DFT results

| crystal | space group | system | experiment | method | result |
|---|---|---|---|---|---|
| rhombohedral BiFeO3 | R3c | Ge substituting for Fe, 1 in 6 | - | DFT-PBE | lattice constant a 5.631 Å; lattice constant c 13.98 Å; mean distance from the doped site to its 6 nearest neighbours 1.960 Å; change in volume per atom 0.163 % |
| Ge3 N8 Si3 | P6̄, hexagonal | indium-on-germanium substitution, sublattice concentration 1/6 | - | DFT-PBE | lattice constant a 8.015 Å; lattice constant c 3.040 Å; mean distance from the doped site to its 4 nearest neighbours 2.049 Å; change in volume per atom 3.460 % |
| Ge1 O8 Si1 Zr2 | I4̄, tetragonal | - | - | DFT-PBE | lattice constant a 4.845 Å; lattice constant c 10.64 Å |
| 2H-stannic sulfide | P3̄m1, trigonal | aluminum-on-tin substitution, doped at 1 in 9, biaxially strained by -1.2% in the (0001) plane | - | PBE+D3(BJ) | lattice constant a 3.623 Å; lattice constant c 5.632 Å; mean distance from the doped site to its 6 nearest neighbours 2.448 Å; change in volume per atom -3.883 % |
| inverse perovskite Ca₃SnO | - | - | a = 4.827 Å (single crystal, 295 K, single-crystal X-ray diffraction) | DFT-PBE | lattice constant a 4.842 Å; density 3.729 g/cm³; mean distance to the nearest neighbour 2.621 Å; mean distance from Sn to its 12 nearest neighbours 3.424 Å |
| Al1 As2 In1 | P3m1, trigonal | - | - | DFT-r2SCAN | lattice constant a 4.151 Å; lattice constant c 6.848 Å; density 4.739 g/cm³; mean distance to the nearest neighbour 2.505 Å; shortest distance between two atoms 2.456 Å |
| ilmenite-type LiTaO3 | R-3 | - | - | DFT-PBE | lattice constant a 5.258 Å; lattice constant c 14.48 Å |
| Nb1 S1 Se1 | P6̄m2, hexagonal | - | - | PBE+D3(BJ) | lattice constant a 3.359 Å; lattice constant c 12.21 Å |